First-principles data

TaMoIrCo<sub>5</sub> (#38), +3% biaxial strain parallel to (001)
functional: DFT-PBE
density of states within about 0.2 eV of the Fermi level: 0.827 states/eV per atom
spin polarisation near the Fermi level: -3.10 %
largest spin moment on one atom: 0.843 μB
energy relative to the unstrained cell: 30.58 meV/atom
mean in-plane stress, positive in tension: 12.76 GPa

Mo<sub>2</sub>SSe<sub>2</sub>Te (#156), -1.5% biaxial strain parallel to (0001)
functional: PBE+D3(BJ)
lattice constant a: 3.249 Å
lattice constant c: 12.86 Å
density: 7.196 g/cm³
mean distance to the nearest neighbour: 2.512 Å
shortest distance from S to its first shell of neighbours: 2.401 Å
longest distance from S to its first shell of neighbours: 2.401 Å

vacancy-ordered double perovskite Cs2PtCl6 (Fm-3m), +1.5% biaxial strain in the (001) plane, other dimensions held
functional: DFT-PBEsol
static dielectric constant: 5.8

AlTaO<sub>4</sub> (#12)
functional: DFT-PBE
volume: 12.1 Å³ per atom
experimental value: volume 11.73 Å³/atom (diffraction)

BaCuO<sub>2</sub> (#65)
functional: DFT-r2SCAN
density of states within about 0.2 eV of the Fermi level: 0.351 states/eV per atom
energy relative to the Cmcm structure: 97.18 meV/atom

ZrS<sub>2</sub>, two-dimensional crystal
functional: DFT-r2SCAN
lattice constant a: 3.691 Å
mean distance to the nearest neighbour: 2.570 Å
height between the outermost atoms: 2.872 Å
shortest distance from Zr to its first shell of neighbours: 2.570 Å
longest distance from Zr to its first shell of neighbours: 2.570 Å

Zn<sub>2</sub>SnGeO<sub>6</sub> (#146), +0.8% biaxial strain parallel to (0001)
functional: DFT-PBEsol
lattice constant a: 5.202 Å
lattice constant c: 13.49 Å
density: 6.590 g/cm³
mean distance to the nearest neighbour: 1.951 Å
shortest distance from Zn to its first shell of neighbours: 1.988 Å
longest distance from Zn to its first shell of neighbours: 2.007 Å

Ti<sub>4</sub>MnBi<sub>2</sub> (#140)
functional: DFT-PBE
lattice constant a: 10.54 Å
lattice constant c: 5.030 Å
experimental value: a = 10.495, c = 4.986 Å (tetragonal V4SiSb2-type, 300 K, powder X-ray diffraction)

MoVS<sub>4</sub>, two-dimensional crystal, keeping the HfVS<sub>4</sub> lattice
functional: DFT-r2SCAN
remark: doubtful
work function: 5.86 eV

Li<sub>2</sub>HgBi (#216)
functional: DFT-PBE
density of states within about 0.2 eV of the Fermi level: 0.605 states/eV per atom
mean Fermi velocity: 5.100 10⁵ m/s

La<sub>4</sub>TeS<sub>3</sub>O<sub>4</sub> (#8), +0.5% biaxial strain parallel to (100)
functional: DFT-PBE
longest distance from S to its first shell of neighbours: 2.444 Å
strain normal to the (100) plane: -0.365 %

PbTi<sub>2</sub>SnO<sub>6</sub> (#155)
functional: SevenNet-0 (machine-learned potential)
formation energy: -2.28 eV per atom

BaSb<sub>2</sub> (#11)
functional: DFT-PBEsol
formation energy: -0.76 eV per atom

Mg2ZnO3 (P-3m1), +3% uniaxial strain along [0001], other dimensions held
functional: DFT-PBE
lowest optical phonon at the zone centre (negative if imaginary): 112.6 cm⁻¹
mean electronic relative permittivity: 3.812
long-wavelength refractive index (mean over directions): 1.952
birefringence (extraordinary less ordinary index): -0.003

ScBN2 (C2/m), -2.4% biaxial strain in the (001) plane
functional: DFT-PBE
longest distance from N to its first shell of neighbours: 1.532 Å
strain normal to the (001) plane: 2.968 %

Ti<sub>3</sub>W<sub>2</sub>Al<sub>11</sub> (#99), uniaxially strained by -2.4% along [110], zero transverse strain
functional: EAM (force field)
energy relative to the unstrained cell: 4.799 meV/atom
uniaxial stress, positive in tension: -4.125 GPa

Pt2Ga3Sn (R3m)
functional: PET-MAD-S 1.6 (machine-learned potential)
remark: without LO-TO splitting
highest zone-center phonon: 178 cm⁻¹

Lu<sub>2</sub>CoNi<sub>2</sub>B<sub>6</sub> (#65)
functional: DFT-PBE
volume: 10.1 Å³ per atom

cubic perovskite BaZrO<sub>3</sub>, ε<sub>biax</sub> = +2% in the (111) plane, all other strains zero
functional: GW (G0W0@PBEsol)
calculated band gap: 4.45 eV
experimental value: unstrained BaZrO3 (cubic perovskite, Pm-3m): band gap 4.8 eV (powder, UV-visible spectroscopy)

Ba2In2O5 (Ima2)
functional: DFT-PBEsol
lattice constant a: 16.53 Å
lattice constant b: 6.135 Å
lattice constant c: 5.955 Å
density: 6.426 g/cm³
mean distance to the nearest neighbour: 2.208 Å
experimental value: a = 16.754, b = 6.105, c = 5.973 Å (diffraction, on the paper's own axes)

CoNi<sub>3</sub>Si<sub>4</sub> (#6), ε<sub>biax</sub> = +3% in the (010) plane, all other strains zero
functional: CHGNet 0.3.0 (machine-learned potential)
remark: doubtful: it relaxed to a cell whose proportions differ from the given one's by over 8%
energy relative to the unstrained cell: 19.12 meV/atom
mean in-plane stress, positive in tension: 7.854 GPa

Cu<sub>2</sub>ZnSnO<sub>4</sub> (#164)
functional: DFT-PBE
magnetic moment: 0.00 μB per atom

Mg5Cd3S8 (P-4)
functional: DFT-PBEsol
calculated band gap: 2.36 eV

LaLuO3 (R-3c)
functional: PW91
volume: 15.1 Å³ per atom